Calculated properties

Q: What does PBE+D3 give for Mg5ZnO6 (C2/m, no. 12) ((001) in-plane biaxial strain of +2.4%, no out-of-plane cell relaxation)?
A: The calculated Eg^dir is 3.343 eV.

Experimentally, TiO2 (anatase, I41/amd) has a smallest direct gap of 3.5 eV.
Task: estimate the B3LYP result for cubic titania (Fm-3m, no. 225).
Answer: calculated Eg^dir 3.667 eV

In experiments on InGaO3 (β-Ga2O3 type, C2/m), the band gap is 3.3 eV (approximate).
Task: estimate the SCAN result for InGaO3 (Cm, no. 8).
Answer: calculated Eg^dir 1.871 eV

As measured, unstrained SiO2 (P42/mnm) has an optical gap of 8.75 eV (single crystal, 290 K, optical absorption threshold).
Q: What does GW (G0W0@PBE) give for alpha-cristobalite silicon dioxide (+2.25% shear deformation between [110] and [001])?
A: The calculated Eg^dir is 8.713 eV.

Q: What does HSE06@PBE give for H2HgSiO4 (Pmc2_1, no. 26)?
A: The calculated Eg^dir is 2.319 eV.

Q: What does HSE06@PBE give for Ge3SiO8 (C2, no. 5) ((010)-plane biaxial strain: -1.6%)?
A: The calculated Eg^dir is 5.498 eV.

Q: What does HSE06+D3(BJ) give for LiBiCl6 (R-3, no. 148) (uniaxially strained by +1% along [0001])?
A: The calculated Eg^dir is 1.806 eV.

In the lab, unstrained Si (Fd-3m) shows a smallest direct gap of 3.45 eV (low temperature).
Task: estimate the GGA-PBEsol result for hexagonal diamond silicon (P6_3/mmc, no. 194) ((0001)-plane biaxial strain: +2.4%).
Answer: calculated Eg^dir 0.544 eV

Task: estimate the HSE06@PBE result for NaP2BiSe6 (P2_1, no. 4) ((001)-plane biaxial strain: -1%) (remark: doubtful: the k-points may have missed a band edge, or a crossing of bands).
Answer: calculated Eg^dir 2.580 eV

Q: What does optB86b-vdW give for Ge2SiN4 (Cc, no. 9) ((010) in-plane biaxial strain of -4.5%, no out-of-plane cell relaxation)?
A: The calculated Eg^dir is 3.168 eV.

Experimentally, BN (hexagonal (layered), P63/mmc) has a smallest direct gap of 6.42 eV (film, 300 K, photocurrent excitation spectroscopy).
Q: What does mBJ+SOC give for w-BN (P63mc)?
A: The calculated Eg^dir is 9.592 eV.

Task: estimate the GGA-PBEsol result for GeSi5 (P3m1, no. 156) (at 2 GPa).
Answer: calculated Eg^dir 1.180 eV

Task: estimate the r²SCAN result for KLaHfTiO6 (F-43m, no. 216) (at 6 GPa).
Answer: calculated Eg^dir 2.941 eV

Q: What does PBE0 give for CsAuSe (Cmcm)?
A: The calculated Eg^dir is 3.245 eV.

Q: What does PBE0 give for Si3Ge2Sn (Imm2, no. 44) (uniaxially strained by -0.8% along [100]) (remark: doubtful: the step to a band edge, which was taken from another method's bands, may not hold here)?
A: The calculated Eg^dir is 1.615 eV.

Task: estimate the HSE06@PBE result for CdZnS2 (P3m1, no. 156) ((11-20) in-plane biaxial strain of -3%, no out-of-plane cell relaxation).
Answer: calculated Eg^dir 2.605 eV

Task: estimate the GLLB-SC result for Ba3AsPO8 (R3m, no. 160) (uniaxially strained by +4.5% along [0001]).
Answer: calculated Eg^dir 7.693 eV

As measured, MgTe (F-43m) has a band gap of 3.6 eV.
Task: estimate the GW (G0W0@PBE) result for NaCl-type magnesium telluride.
Answer: calculated Eg^dir 3.070 eV

Q: What does r²SCAN give for Pb2HfTiO6 (Amm2, no. 38)?
A: The calculated Eg^dir is 2.654 eV.

Q: What does HSE06@PBE give for RbSrLaMoO6 (F-43m, no. 216)?
A: The calculated Eg^dir is 3.688 eV.

Q: What does PBE+D3(BJ) give for ZrSnS2Se2 (P3m1, no. 156) (keeping the TiSnS2Se2 lattice)?
A: The calculated Eg^dir is 1.015 eV.

Task: estimate the PBE+D3 result for SnSiSe4 (C2, no. 5).
Answer: calculated Eg^dir 1.008 eV

Q: What does HSE06@PBE give for InAlPAs (R3m, no. 160) ((0001)-plane biaxial strain: +3%)?
A: The calculated Eg^dir is 1.397 eV.

Task: estimate the GGA-PBE result for a sheet of Al2BN3 (+1% biaxial strain in its plane).
Answer: calculated Eg^dir 3.151 eV

As measured, TlSe (I4/mcm) has a smallest direct gap of 0.99 eV (in the basal plane, polarised optical measurement).
Q: What does r²SCAN give for tetragonal TlSe (I4/mcm)?
A: The calculated Eg^dir is 0.932 eV.

Q: What does HSE06@PBE give for PtP2SnSe6 (C2) (-1% uniaxial strain along [001])?
A: The calculated Eg^dir is 1.286 eV.

Task: estimate the HSE06@PBE result for GaAlN2 (R3m, no. 160).
Answer: calculated Eg^dir 3.802 eV

Q: What does GW (G0W0@PBE) give for W2Se3Te (P3m1, no. 156)?
A: The calculated Eg^dir is 1.566 eV.

Q: What does GGA-PBEsol give for GeSi3C4 (P3m1, no. 156) (under uniaxial strain of +1.5% in the [0001] direction, other dimensions fixed)?
A: The calculated Eg^dir is 3.193 eV.

Q: What does r²SCAN give for ZrSiC2 (P6_3mc, no. 186)?
A: The calculated Eg^dir is 1.168 eV.

Task: estimate the GW (G0W0@PBE) result for bismuth antimonate (BiSbO4) (Cmmm, no. 65).
Answer: calculated Eg^dir 2.731 eV

Q: What does GGA-PBEsol give for a 2D sheet of PbTiBr6 (uniaxial strain of +0.8% parallel to the shortest primitive vector)?
A: The calculated Eg^dir is 1.424 eV.